DFT results

monoclinic Ba6Cu2Nb5O21 (space group P2/m, monoclinic) | r²SCAN | density 6.20 g cm⁻³ | crystal binding energy relative to isolated atoms 6.11 eV atom⁻¹
WSb2F (space group P-1) | r2SCAN+rVV10 | cell volume per atom 22.6 Å³/atom
orthorhombic Ba3Ru2P4 (space group Fdd2, orthorhombic) | r²SCAN | ΔHf -0.86 eV atom⁻¹
cubic CaCo4O8 (space group F-43m, cubic), ISPIN = 1 | r²SCAN | cell volume per atom 10.6 Å³/atom
cubic LiAuIn2 (space group Fm-3m, cubic) | r2SCAN+rVV10 | net spin moment 0.00 μ_B/atom
cubic Ag3VS4 (space group P-43m, cubic) | DD-r2SCANH with spin-orbit coupling | bandgap difference (lowest direct − fundamental, DD-r2SCANH) 0.24 eV
hexagonal CuFeSc2O5 (space group P-6m2, hexagonal) | HSE06 | calculated band gap Eg 1.98 eV
trigonal Cu2IrO5 (space group P-3m1, trigonal) | r²SCAN | net spin moment 0.00 μ_B/atom
tetragonal magnesium selenide (space group I4/mcm, tetragonal) | r²SCAN | density 3.11 g cm⁻³ | formation energy with respect to competing phases 108 meV per atom | crystal binding energy relative to isolated atoms 3.48 eV atom⁻¹; vs expt.: MgSe (phase not stated): density 4.21 g/cm³, cohesive energy 662 kJ/mol (heats of formation)
W2O5 (space group P-3m1) | r2SCAN+U | largest atom-resolved magnetic moment 1.21 μB | net magnetization 0.00 T | ferromagnetic stabilization energy relative to the lowest competing magnetic order -23.4 meV per magnetic atom
cubic zirconium monophosphide (space group Fm-3m, cubic) | r²SCAN | cell volume per atom 18.5 Å³/atom; vs expt.: volume 18.30 Å³/atom (diffraction)
trirutile LiV2F6 | r2SCAN+U | largest atom-resolved magnetic moment 1.92 μB | net magnetization 0.58 T | spin polarization ratio at the Fermi energy (absolute value) 100 % | ferromagnetic stabilization energy relative to the lowest competing magnetic order 13 meV per magnetic atom
Ba3ScPtBi4 (space group Cm), no spin | r²SCAN | cell volume per atom 35.4 Å³/atom
hexagonal AlSi2C2N (space group P63mc, hexagonal) | r²SCAN | net spin moment 0.00 μ_B/atom
tetragonal ZnNbN (space group P4mm, tetragonal) | r²SCAN | ΔHf -0.58 eV atom⁻¹
trigonal bismuth zinc titanate (space group P312, trigonal) | r2SCAN+D4 | density 7.56 g cm⁻³ | formation energy with respect to competing phases 164 meV per atom
CrMoF7 (space group P-1) | r2SCAN+U+rVV10 | density 4.18 g cm⁻³
monoclinic FrFe2Cl7 (space group P21/m, monoclinic) | r2SCAN+U | cell volume per atom 28.0 Å³/atom
trigonal Ag3GaSnO5 (space group P31m, trigonal) | r2SCAN+rVV10 | density 7.40 g cm⁻³ | formation energy with respect to competing phases 48 meV per atom | crystal binding energy relative to isolated atoms 4.20 eV atom⁻¹
antiperovskite Co3CuN | r²SCAN | net spin moment 0.98 μ_B/atom
trigonal YMnNi2As2 (space group P-3m1, trigonal) | r²SCAN | ferromagnetic stabilization energy relative to the lowest competing magnetic order -11 meV per magnetic atom
YPaFe4 (space group F-43m) | r²SCAN | ΔHf 0.06 eV atom⁻¹
rhombohedral AlTa3N6 (space group R-3, rhombohedral) | r2SCAN+rVV10 | cell volume per atom 10.9 Å³/atom
LiTi(CN2)2 (space group R-3m) | r²SCAN | calculated smallest direct gap 0.76 eV